{"formula": "thiourea (CH4N2S)", "sg": "Pnma", "case": "-1.2% uniaxial strain along [001]", "xc": "LDA", "theoretical bandgap energy [eV]": 3.24}
{"formula": "AlGa5N2P4", "sg": "P3m1", "xc": "SCAN0", "remark": "doubtful: the k-mesh, or the interpolation on it, may be too coarse", "theoretical bandgap energy [eV]": 0.69}
{"formula": "Fe7Si", "sg": "I4/mmm", "xc": "HSE06", "theoretical bandgap energy [eV]": 0.00}
{"formula": "TiRbBr3", "sg": "P6_3/mmc", "xc": "r2SCAN", "theoretical bandgap energy [eV]": 0.00}
{"formula": "ZnCuPdSr", "sg": "R3m", "case": "on the lattice of SrNiCuZn", "xc": "HSE12s", "theoretical bandgap energy [eV]": 0.00}
{"formula": "Cu4Zn5", "sg": "I4/mmm", "case": "+1% biaxial strain in the (001) plane", "xc": "vdW-DF-C09", "theoretical bandgap energy [eV]": 0.00}
{"formula": "Zr4N3", "sg": "R3m", "case": "+1.6% biaxial strain in the (0001) plane, other dimensions held", "xc": "r2SCAN", "theoretical bandgap energy [eV]": 0.00}
{"formula": "Hf4Fe4Cu2Rh2AlIn3", "sg": "Fmm2", "case": "+1% biaxial strain in the (001) plane", "xc": "r2SCAN", "theoretical bandgap energy [eV]": 0.00}
{"formula": "Ce2O2Te (cerium oxytelluride)", "sg": "I4/mmm", "experiment": "optical gap 2.1 eV (roughly, at an unstated temperature, from a diffuse-reflectance Tauc plot, on a powder)", "xc": "HSE06", "remark": "doubtful", "theoretical bandgap energy [eV]": 1.85}
{"formula": "LaKSSe", "sg": "R3m", "xc": "LC-ωPBE", "theoretical bandgap energy [eV]": 8.00}
{"formula": "AuRhGeS4", "sg": "Imma", "xc": "HSE06", "theoretical bandgap energy [eV]": 1.35}
{"formula": "C5FeS5", "sg": "C2/c", "xc": "MS-PBEl", "theoretical bandgap energy [eV]": 2.19}
{"formula": "yttrium orthoaluminate perovskite", "case": "+0.5% biaxial strain in the (001) plane", "xc": "HSE06", "theoretical bandgap energy [eV]": 7.48}
{"formula": "In2CuAg2", "sg": "C2/m", "case": "+1.5% biaxial strain in the (010) plane", "xc": "OFR2", "theoretical bandgap energy [eV]": 0.00}
{"formula": "Cu2Hg2S3Te", "sg": "Cm", "xc": "r2SCAN", "theoretical bandgap energy [eV]": 0.00}
{"formula": "B6NP5", "sg": "Pmm2", "case": "+3% biaxial strain in the (001) plane", "xc": "GFN1-xTB (tight binding)", "theoretical bandgap energy [eV]": 1.55}
{"formula": "Pt3TaSe8", "sg": "C2/m", "case": "at 6 GPa", "xc": "r2SCAN+D3(BJ)", "theoretical bandgap energy [eV]": 0.00}
{"formula": "NiPt2CoW2", "sg": "P4mm", "xc": "LDA", "theoretical bandgap energy [eV]": 0.00}
{"formula": "KCN", "sg": "Cc", "case": "at 1 GPa", "xc": "HSE06", "theoretical bandgap energy [eV]": 6.76}
{"formula": "Mo3TaSe8", "sg": "P-6m2", "case": "-1.6% biaxial strain in the (0001) plane", "xc": "r2SCAN+D3(BJ)", "theoretical bandgap energy [eV]": 0.00}
{"formula": "LiGaS2 (lithium thiogallate)", "sg": "Pmn2_1", "experiment": "LiGaS2 (orthorhombic Pna21): band gap 4.15 eV (single crystal, optical absorption)", "xc": "PBE0", "theoretical bandgap energy [eV]": 3.33}
{"formula": "Al4GaSc3N8", "sg": "Cm", "case": "+1% biaxial strain in the (010) plane", "xc": "GW (G₀W₀@r2SCAN)", "theoretical bandgap energy [eV]": 4.35}
{"formula": "MnScCsI6", "sg": "P312", "case": "+3% biaxial strain in the (0001) plane, other dimensions held", "xc": "WC", "theoretical bandgap energy [eV]": 1.72}
{"formula": "CoZnNaH6", "sg": "P312", "xc": "PBEsol", "theoretical bandgap energy [eV]": 1.32}
{"formula": "C12H12Cl4AgN2", "sg": "P-1", "case": "on the lattice of C12H12Cl4CuN2", "xc": "rVV10", "remark": "doubtful: a missing or small moment may come from starting with too little spin, or none", "theoretical bandgap energy [eV]": 0.00}
{"formula": "Cu2SrO2", "sg": "I4_1/amd", "case": "+0.75% uniaxial strain along [110]", "experiment": "Cu2SrO2 (I41/amd): optical gap 3.34 eV (at an unstated temperature, by spectroscopic ellipsometry, on a polycrystal)", "xc": "HSE06", "theoretical bandgap energy [eV]": 3.25}
{"formula": "Nb3Mo13", "sg": "Amm2", "case": "-2.4% biaxial strain in the (001) plane, other dimensions held", "xc": "HSE06", "theoretical bandgap energy [eV]": 0.00}
{"formula": "VTiSc2O6", "sg": "R3", "xc": "HSE06", "remark": "not the ground state", "theoretical bandgap energy [eV]": 1.61}
{"formula": "ZnIn2Se4 (zinc indium selenide)", "sg": "R3m", "experiment": "ZnIn2Se4 (phase not stated): band gap 1.82 eV (single crystal, photoelectric measurements)", "xc": "HSE06+D3", "theoretical bandgap energy [eV]": 0.81}
{"formula": "AlInN2", "sg": "Pca2_1", "experiment": "Al0.5In0.5N (alloy, wurtzite, P63mc): optical gap 2.56 eV (film, sputtered on sapphire, degenerate n-type 10^20-10^21 cm-3, Burstein-Moss shifted)", "xc": "GLLB-SC", "theoretical bandgap energy [eV]": 2.81}
{"formula": "TaNb6WC4", "sg": "P3m1", "xc": "HSE06", "theoretical bandgap energy [eV]": 0.00}
{"formula": "Ti4CrNbSi2C8", "sg": "Pm", "xc": "HSEsol", "theoretical bandgap energy [eV]": 0.00}